Within DFT-LDA, Ti$_{2}$FeCoSb$_{2}$ (space group R3m) is found to have a computed band gap E$_{g}$ of 0.0 eV.
Within DFT (PBEsol), Sr$_{2}$TeSeV$_{4}$O$_{16}$ (space group C2/m) (+1.5% uniaxial deformation along [100]) (remark: doubtful) is found to have a hole effective mass m$_{h}$* harmonically averaged over directions of 3.205 m0.
Within DFT-LDA, KHg$_{4}$Bi$_{3}$ (space group P4/mmm) is found to have a density of states N(E) averaged over approximately E$_{F}$ ± 0.2 eV of 0.407 states/eV per atom.
Measurements on Fe2B (I4/mcm) find an ordered moment of 1.9 μB (tetragonal CuAl2-type, for Fe). tetragonal Fe$_{2}$B (space group I4/mcm) was studied in DFT-LDA, where its density of states N(E) averaged over approximately E$_{F}$ ± 0.2 eV equals 1.054 states/eV per atom, its spin polarization around the Fermi energy equals 18.30 % and its largest single-site spin moment (m$_{max}$) equals 1.102 μB.